Computed values

NiSO4 (P21/m) by r2SCAN+U+rVV10 shifted to the HSE06 gap → refractive index at long wavelengths 1.72, electronic permittivity 2.94, refractive index at 589 nm 1.73, birefringence at long wavelengths 0.124, birefringence at 589 nm 0.134, Abbe number 54 [expt.: NiSO4 (Cmcm): refractive index 1.695 (powder, at 589 nm, least principal value, grain immersion in white light)]
ZrY$_{2}$CaAs$_{4}$ (P2/m) by r2SCAN → formation energy -1.56 eV/atom